As measured, unstrained SnO2 (P42/mnm) has a volume of 11.92 Å³/atom (diffraction). PBEsol gives anatase-type SnO₂ (space group I4₁/amd, #141) (-1.5% biaxial strain in the (100) plane) a volume of 13.5 Å^3/atom.

SevenNet-0 (machine-learned potential) predicts that Sc₃In₂N₅ (space group I4/mmm, #139) (+0.75% uniaxial strain along [001]) has a volume of 12.1 Å^3/atom.

PET-OMat-S (machine-learned potential) gives Ga2PAs (space group P-4m2) a volume of 22.3 Å^3/atom.

AM05 predicts that AgInBi₂O₇ (space group I4̄m2, #119) (at 2.5 GPa) has a volume of 15.1 Å^3/atom.

r2SCAN predicts that CsKMgSe₂ (space group P4̄m2, #115) (at 1.5 GPa) has a volume of 32.5 Å^3/atom.

PBEsol gives YScAl₂O₆ (space group P2₁/c, #14) a volume of 11.3 Å^3/atom.

PBEsol gives TiIrCoAl (space group P4mm, #99) a volume of 13.1 Å^3/atom.

MACE-MPA-0 (machine-learned potential) predicts that Sr₂NbSnO₆ (space group P4/mmm, #123) has a volume of 13.8 Å^3/atom.

rigid-ion Morse (force field) gives GeSi₂O₆ (space group C222, #21) (+1% biaxial strain in the (100) plane) a volume of 15.0 Å^3/atom.

PET-OMAD-S (machine-learned potential) gives Hf2RuNi (space group P4/mmm) (+2% biaxial strain in the (001) plane) a volume of 16.4 Å^3/atom.

As measured, PdSe2 (Pbca) has a volume of 21.20 Å³/atom (diffraction). PET-OMAD-S (machine-learned potential) gives pyrite-type PdSe₂ a volume of 19.4 Å^3/atom.

Experimentally, unstrained Zr3Sn (Pm-3n) has a volume of 22.31 Å³/atom (diffraction). PBE predicts that Zr3Sn (space group Fm-3m) (+1.5% uniaxial strain along [111]) has a volume of 22.5 Å^3/atom.

LDA predicts that TaW₃S₈ (space group Cm, #8) (+2% biaxial strain in the (100) plane) has a volume of 17.4 Å^3/atom.

SevenNet-0 (machine-learned potential) predicts that Sb2CoNiO6 (space group P4mm) has a volume of 12.4 Å^3/atom.

PBE gives Sn₂Sb₂Se₅ (space group Cm, #8) a volume of 29.3 Å^3/atom.

PBE predicts that W3MoSi8 (space group C2/m) (at 8 GPa) has a volume of 13.2 Å^3/atom.